Calculated properties

Zr4PtZn [C2/m], +3% uniaxial strain along [100] by PBEsol => a 11.66 Å, unit-cell parameter b 3.267 Å, c-axis lattice parameter 6.457 Å, density ρ 8.789 g cm⁻³, ⟨dNN⟩ 2.879 Å, smallest first-neighbour distance of zirconium 2.869 Å
HfZr3O8 [Amm2], biaxial ε∥ = +3%, (010) plane by PBEsol => a 3.686 Å, unit-cell parameter b 6.995 Å, c-axis lattice parameter 10.64 Å, density ρ 7.023 g cm⁻³, ⟨dNN⟩ 2.056 Å, smallest first-neighbour distance of zirconium 2.040 Å
HfZrTi2Si4 [Pm], biaxial ε∥ = +0.75%, (010) plane by PBEsol => a 5.160 Å, unit-cell parameter b 3.679 Å, c-axis lattice parameter 6.761 Å, density ρ 6.183 g cm⁻³, ⟨dNN⟩ 2.529 Å, smallest first-neighbour distance of hafnium 2.631 Å
Fe3Ni5Zn2 [P4/mmm] by PBE => a 2.580 Å, c-axis lattice parameter 17.47 Å, density ρ 8.452 g cm⁻³, ⟨dNN⟩ 2.512 Å, smallest first-neighbour distance of iron 2.496 Å, longest Fe–neighbour distance in the first coordination sphere 2.580 Å
tetragonal strontium nickel tungstate by PBE+U => a 5.626 Å, c-axis lattice parameter 8.074 Å; vs observed: a = 5.564, c = 7.902 Å (292 K, powder XRD)
Ge2BiSb3Te8 [Pm], +1.5% biaxial strain in the (001) plane by rev-vdW-DF2 => a 7.569 Å, unit-cell parameter b 4.359 Å, c-axis lattice parameter 13.82 Å, density ρ 6.448 g cm⁻³, ⟨dNN⟩ 3.000 Å, smallest first-neighbour distance of germanium 2.866 Å
CdSnSe2 [P4mm] by rev-vdW-DF2 => a 5.252 Å, c-axis lattice parameter 3.942 Å, density ρ 5.943 g cm⁻³, ⟨dNN⟩ 2.771 Å
TiNbO4 [I-4m2], under an applied pressure of 7.5 GPa by PBEsol => a 3.909 Å, c-axis lattice parameter 8.835 Å, density ρ 5.036 g cm⁻³, ⟨dNN⟩ 1.965 Å, smallest first-neighbour distance of oxygen 1.964 Å, longest O–neighbour distance in the first coordination sphere 2.015 Å
AlTiNbO6 [P42nm] by PBEsol => a 4.577 Å, c-axis lattice parameter 8.840 Å, density ρ 4.731 g cm⁻³, ⟨dNN⟩ 1.923 Å, smallest first-neighbour distance of oxygen 1.900 Å, longest O–neighbour distance in the first coordination sphere 1.995 Å
SrDyMn4O7 [C2] by PBE+U => a 8.936 Å, unit-cell parameter b 9.297 Å, c-axis lattice parameter 6.312 Å, lattice parameter β (conventional cell) 134.9 °
La2FeCoO6 [P-1] by PBEsol => a 5.376 Å, unit-cell parameter b 5.381 Å, c-axis lattice parameter 5.396 Å, density ρ 7.270 g cm⁻³, ⟨dNN⟩ 2.009 Å
Cu4PtNi2Al [R-3m] by PBEsol => a 4.061 Å, c-axis lattice parameter 19.96 Å, density ρ 10.38 g cm⁻³, ⟨dNN⟩ 2.458 Å, smallest first-neighbour distance of platinum 2.509 Å, longest Pt–neighbour distance in the first coordination sphere 2.531 Å
PbGeO2 [Cm], at 2 GPa by rev-vdW-DF2 => a 4.903 Å, unit-cell parameter b 4.797 Å, c-axis lattice parameter 11.20 Å, density ρ 7.870 g cm⁻³, ⟨dNN⟩ 2.005 Å
In2AlP2As [P3m1] by r2SCAN => a 4.117 Å, c-axis lattice parameter 10.12 Å, density ρ 4.398 g cm⁻³, ⟨dNN⟩ 2.479 Å
La2SnN2S2 [P-6m2], at 1 GPa by r2SCAN => a 3.692 Å, c-axis lattice parameter 12.04 Å, density ρ 5.708 g cm⁻³, ⟨dNN⟩ 2.499 Å, smallest first-neighbour distance of tin 2.132 Å, longest Sn–neighbour distance in the first coordination sphere 2.132 Å
ilmenite nickel titanium oxide, biaxial ε∥ = +2.4%, (0001) plane by PBE => a 5.187 Å, c-axis lattice parameter 13.54 Å, density ρ 4.881 g cm⁻³, ⟨dNN⟩ 1.940 Å, smallest first-neighbour distance of oxygen 1.903 Å, longest O–neighbour distance in the first coordination sphere 2.134 Å; vs observed: unstrained NiTiO3 (hexagonal, R-3): density 5 g/cm³ (298 K); unstrained NiTiO3 (R-3): a = 5.03, c = 13.784 Å (295 K, powder X-ray diffraction)
Co2PtNiSi4 [Pm], biaxial ε∥ = -1.5%, (001) plane by PBEsol => a 5.081 Å, unit-cell parameter b 3.283 Å, c-axis lattice parameter 5.847 Å, density ρ 8.240 g cm⁻³, ⟨dNN⟩ 2.272 Å, smallest first-neighbour distance of platinum 2.364 Å
Ta2NbMoSe8 [Imm2], +1.2% biaxial strain in the (010) plane by PBE+D3(BJ) => a 3.431 Å, unit-cell parameter b 25.09 Å, c-axis lattice parameter 5.944 Å, density ρ 7.675 g cm⁻³, ⟨dNN⟩ 2.579 Å, smallest first-neighbour distance of molybdenum 2.554 Å
ScTlSe2 [R-3m] by PBEsol => a 3.901 Å, c-axis lattice parameter 22.76 Å, density ρ 6.763 g cm⁻³, ⟨dNN⟩ 2.834 Å, smallest first-neighbour distance of thallium 3.212 Å, longest Tl–neighbour distance in the first coordination sphere 3.212 Å; vs observed: a = 3.937, c = 23.194 Å (powder)
TaNbN2 [P3m1] by PBE => a 3.170 Å, c-axis lattice parameter 6.062 Å, density ρ 9.503 g cm⁻³, ⟨dNN⟩ 1.983 Å
B2 NiGa [Pm-3m] by PBEsol => a 2.873 Å, density ρ 8.993 g cm⁻³, ⟨dNN⟩ 2.488 Å; vs observed: a = 2.879 Å (β, CsCl type)
InAlP2 [P-4m2], +1% uniaxial strain along [001] by PBEsol => a 3.994 Å, c-axis lattice parameter 5.721 Å, density ρ 3.706 g cm⁻³, ⟨dNN⟩ 2.423 Å, smallest first-neighbour distance of aluminum 2.387 Å, longest Al–neighbour distance in the first coordination sphere 2.387 Å
AuAg3In4 [P3m1] by PBEsol => a 3.214 Å, c-axis lattice parameter 18.12 Å, density ρ 10.04 g cm⁻³, ⟨dNN⟩ 2.874 Å, smallest first-neighbour distance of indium 2.868 Å, longest In–neighbour distance in the first coordination sphere 3.237 Å
Pd2HgAg [C2/m], biaxial ε∥ = +2%, (010) plane by PBE => a 9.536 Å, unit-cell parameter b 2.924 Å, c-axis lattice parameter 5.143 Å, density ρ 12.30 g cm⁻³, ⟨dNN⟩ 2.878 Å, smallest first-neighbour distance of silver 2.883 Å
BaSr2P2O8 [R-3m] by PBE => a 5.520 Å, c-axis lattice parameter 20.50 Å, density ρ 4.628 g cm⁻³, ⟨dNN⟩ 1.804 Å, smallest first-neighbour distance of phosphorus 1.554 Å, longest P–neighbour distance in the first coordination sphere 1.563 Å
ScGa2AlO6 [R3] by PBEsol => a 5.042 Å, c-axis lattice parameter 13.41 Å, density ρ 5.187 g cm⁻³, ⟨dNN⟩ 1.924 Å, smallest first-neighbour distance of scandium 2.026 Å, longest Sc–neighbour distance in the first coordination sphere 2.186 Å
Zr4InAlN2 [P-6m2], -1% biaxial strain in the (0001) plane by PBEsol => a 3.213 Å, c-axis lattice parameter 14.66 Å, density ρ 6.773 g cm⁻³, ⟨dNN⟩ 2.441 Å, smallest first-neighbour distance of aluminum 2.974 Å, longest Al–neighbour distance in the first coordination sphere 3.213 Å
BiVS4 [P-6m2], -1.2% axial strain in the [1-100] direction by PBE+D3(BJ) => a 3.385 Å, c-axis lattice parameter 11.99 Å, density ρ 5.380 g cm⁻³, ⟨dNN⟩ 2.560 Å, smallest first-neighbour distance of sulfur 2.409 Å, longest S–neighbour distance in the first coordination sphere 2.715 Å
W3MoGe3Si5 [P4mm], +2.4% biaxial strain in the (001) plane by PBEsol => a 3.316 Å, c-axis lattice parameter 15.79 Å, density ρ 9.615 g cm⁻³, ⟨dNN⟩ 2.589 Å, smallest first-neighbour distance of silicon 2.556 Å, longest Si–neighbour distance in the first coordination sphere 2.720 Å
ScMn2Sb2 [P-3m1], biaxial ε∥ = -1.2%, (0001) plane by PBEsol => a 4.209 Å, c-axis lattice parameter 6.799 Å, density ρ 6.342 g cm⁻³, ⟨dNN⟩ 2.649 Å, smallest first-neighbour distance of scandium 2.922 Å, longest Sc–neighbour distance in the first coordination sphere 2.922 Å
AuCu2 [I4/mmm] by PBEsol => a 3.045 Å, c-axis lattice parameter 8.588 Å, density ρ 13.51 g cm⁻³, ⟨dNN⟩ 2.536 Å
AgGaSSe [Pm], -0.75% biaxial strain in the (010) plane by PBE+D3(BJ) (remark: doubtful) => a 3.814 Å, longest Ag–neighbour distance in the first coordination sphere 2.720 Å